First-principles data

- MgHg in R-3m: DFT-PBE average volume per atom 22.8 Å3/atom [observed: MgHg (Pm-3m): volume = 20.35 Å³/atom (diffraction)]
- In2TeSe in Cm: PBE+D3(BJ) average volume per atom 32.4 Å3/atom
- CoAl3 in R-3m: PET-OMat-S (machine-learned potential) average volume per atom 14.4 Å3/atom
- cubic tungsten trioxide, +1.2% uniaxial strain along [111]: MACE-MPA-0 (machine-learned potential) average volume per atom 14.4 Å3/atom [observed: unstrained WO3 (P21/c): volume = 13.24 Å³/atom (diffraction)]
- GaIn₂Te₂Se in #156, -1.5% biaxial strain in the (0001) plane: DFT-PBEsol average volume per atom 25.9 Å3/atom
- Sb₂RuFeO₆ in #25: PET-OMat-S (machine-learned potential) (remark: doubtful: it relaxed to a cell whose proportions differ from the given one's by over 8%) average volume per atom 14.4 Å3/atom
- goethite (HFeO2) in Pnma, +0.75% biaxial strain in the (001) plane: DFT-PBE (remark: not the ground state) average volume per atom 8.8 Å3/atom [observed: unstrained HFeO2 (Pnma): volume = 8.63 Å³/atom (273 K, diffraction)]
- simple cubic antimony: PET-OMat-S (machine-learned potential) average volume per atom 29.7 Å3/atom [observed: volume = 31.55 Å³/atom (diffraction)]
- CdTiO3 in Pnma: DFT-PBEsol average volume per atom 10.9 Å3/atom [observed: CdTiO3 (Pna21): volume = 11.03 Å³/atom (diffraction)]
- wurtzite lithium fluoride, -1% biaxial strain in the (11-20) plane: DFT-PBEsol average volume per atom 9.9 Å3/atom [observed: unstrained LiF (Fm-3m): volume = 8.17 Å³/atom (diffraction)]
- Mg2InAl3O8 in R-3m, -1.5% biaxial strain in the (10-10) plane: SevenNet-l3i5 (machine-learned potential) average volume per atom 10.4 Å3/atom
- Bi₂IBr in #8: PBE+D3(BJ) average volume per atom 37.1 Å3/atom
- SnGe3O8 in Cmmm, -3% uniaxial strain along [001]: rigid-ion Morse (force field) average volume per atom 9.9 Å3/atom
- Al₂PAs in #156, +1.5% biaxial strain in the (0001) plane: DFT-PBEsol average volume per atom 22.1 Å3/atom
- Pd₃TeO₆ in #146: CHGNet 0.3.0 (machine-learned potential) (remark: doubtful: it relaxed to a cell whose proportions differ from the given one's by over 8%) average volume per atom 12.6 Å3/atom
- BaCeNCl3 in Ima2, +1.2% biaxial strain in the (001) plane: PET-OMat-S (machine-learned potential) average volume per atom 26.7 Å3/atom
- molybdenum lead sulfide Mo₆PbS₈ in #148, +1.2% biaxial strain in the (0001) plane: PET-OMat-S (machine-learned potential) average volume per atom 19.6 Å3/atom [observed: unstrained Mo6PbS8 (R-3): volume = 18.63 Å³/atom (diffraction)]
- MoWP₂As₂ in #8, +2% biaxial strain in the (100) plane: DFT-PBEsol average volume per atom 16.1 Å3/atom
- Ni2BiBr in R-3m, at 2 GPa: DFT (LDA) average volume per atom 17.0 Å3/atom
- barium lanthanum indate in #107: SevenNet-0 (machine-learned potential) average volume per atom 16.4 Å3/atom
- aluminum niobate in #115, at 6 GPa: SevenNet-l3i5 (machine-learned potential) average volume per atom 9.9 Å3/atom
- manganese aluminum telluride MnAl₂Te₄ in #42, -0.8% biaxial strain in the (001) plane: DFT-PBEsol average volume per atom 29.9 Å3/atom
- MoSnS₂Se₂ in #8: DFT (LDA) average volume per atom 20.8 Å3/atom
- MnHg2Pb2 in Fmmm: vdW-DF-C09 average volume per atom 25.0 Å3/atom
- rhombohedral AlBiO₃: DFT-PBE average volume per atom 11.5 Å3/atom
- Nb₃Ag₂S₆Te in #38, -3% biaxial strain in the (001) plane: PET-OMAD-S (machine-learned potential) average volume per atom 18.4 Å3/atom
- fluorite-type Al2Cu in Fm-3m: DFT (LDA) average volume per atom 15.2 Å3/atom [observed: Al2Cu (I4/mcm): volume = 14.96 Å³/atom (diffraction)]
- hafnium tungsten oxide HfWO₄ in #123, -1.5% uniaxial strain along [001]: MACE-MPA-0 (machine-learned potential) average volume per atom 10.7 Å3/atom
- Hf3ZrO8 in Amm2, +0.75% biaxial strain in the (001) plane: DFT-PBE average volume per atom 11.4 Å3/atom
- yttrium niobate in #115, at 3 GPa: MACE-MPA-0 (machine-learned potential) average volume per atom 11.6 Å3/atom [observed: YNbO4 (C2/c) at ambient pressure: volume = 12.22 Å³/atom (diffraction)]
- GeSb₂S₂Te₂ in #160, at 6 GPa: DFT (LDA) average volume per atom 22.7 Å3/atom
- kesterite copper zinc silicon sulfide in #82: DFT-PBEsol average volume per atom 17.7 Å3/atom [observed: Cu2ZnSiS4 (Pmn21): volume = 18.26 Å³/atom (296 K, diffraction)]